Calculated properties

We ran r2SCAN on BMo2P (Amm2, #38) and found that its formation energy is -0.53 eV/atom.

We ran r2SCAN+rVV10 on Br4F2ScZr (Cmmm, #65) and found that its formation energy is -2.53 eV/atom.

When BaH2IN (Pnma, #62) is calculated with r2SCAN+rVV10, the formation energy is -1.07 eV/atom.

We ran r2SCAN on BiF8La (Cccm, #66) and found that its formation energy is -2.94 eV/atom.

We ran r2SCAN on AgCrP2S6 (P2/c) and found that its formation energy is -0.50 eV/atom.

As measured, B3O3F3 (phase not stated) has a formation enthalpy of -2454 kJ/mol (298.15 K, solution calorimetry). When boron fluoride oxide (P6_3, #173) is calculated with r2SCAN, the formation energy is -2.69 eV/atom.

We ran r2SCAN on MnN5V4 (C2, #5) and found that its formation energy is -1.13 eV/atom.

We ran PBE on B2FeMn (P2_1/m, #11) and found that its formation energy is -0.44 eV/atom.

When SSc2Se4Zr (C2/m, #12) is calculated with r2SCAN+rVV10, the formation energy is -1.83 eV/atom.

We ran PBE on Be4F8O5P2 (C2, #5) and found that its formation energy is -2.82 eV/atom.

We ran r2SCAN+U on NiO4Re (P2_1/c, #14) and found that its formation energy is -1.60 eV/atom.

We ran HSEsol on BaMg5Sb4 (I-4m2, #119) and found that its formation energy is -0.67 eV/atom.

We ran PBE0 on double perovskite F6InK2Li and found that its formation energy is -2.89 eV/atom.

As measured, WTe2 (Pmn21) has a formation enthalpy of -38 kJ/mol (single crystal, 298.15 K, fluorine combustion calorimetry). We ran r2SCAN+D4 on tungsten(IV) telluride (P6_3mc, #186) and found that its formation energy is -0.07 eV/atom.

We ran r2SCAN+rVV10 on NaBe(SO4)(OH) (P21/c) and found that its formation energy is -1.95 eV/atom.

We ran r2SCAN+rVV10 on Br2CeCl2 (P2/c, #13) and found that its formation energy is -1.96 eV/atom.

We ran r2SCAN on AlCu2Ti (P4/mmm, #123) (non-spin-polarized) and found that its formation energy is -0.31 eV/atom.

When B2Li2Mn3O7 (Cc, #9) is calculated with r2SCAN, the formation energy is -2.24 eV/atom.

We ran r2SCAN on KO2V (Pna2_1, #33) and found that its formation energy is -2.23 eV/atom.

We ran HSE06 on sodium metaantimonate (Fddd, #70) and found that its formation energy is -1.58 eV/atom.

When Cl6Gd3N (Cm, #8) is calculated with r2SCAN+rVV10, the formation energy is -2.50 eV/atom.

When GaGeNSr2 (P2_1/m, #11) is calculated with r2SCAN, the formation energy is -0.81 eV/atom.

We ran r2SCAN+rVV10 on Cs6PtSeI2 (P4/nmm) and found that its formation energy is -1.10 eV/atom.

When As2BaFeRh (I-4m2, #119) is calculated with r2SCAN, the formation energy is -0.77 eV/atom.

When Li3RhSi (Cmcm, #63) is calculated with r2SCAN+rVV10, the formation energy is -0.44 eV/atom.

In experiments on MgB2 (P6/mmm), the formation enthalpy is -55.66 kJ/mol (calorimetry). When AlB2-type MgB2 (P6/mmm) is calculated with r2SCAN, the formation energy is -0.18 eV/atom.

When Ga2Ni3Y (P6/mmm, #191) is calculated with r2SCAN, the formation energy is -0.55 eV/atom.

When BiILa2Te (R3m, #160) is calculated with r2SCAN+rVV10, the formation energy is -1.51 eV/atom.

When Rb2HfO3 (C2/m) is calculated with r2SCAN, the formation energy is -2.59 eV/atom.

We ran r2SCAN on BiLu2SbSm2 (I4mm, #107) and found that its formation energy is -0.82 eV/atom.

Measurements on PbTiO3 (P4mm) find a formation enthalpy of -1194 kJ/mol, or -2.476 eV/atom (298 K, Kubaschewski's thermochemical tables). We ran r2SCAN on cubic perovskite lead(II) titanate and found that its formation energy is -2.51 eV/atom.

We ran r2SCAN+rVV10 on KS3Tl5 (R3, #146) and found that its formation energy is -0.55 eV/atom.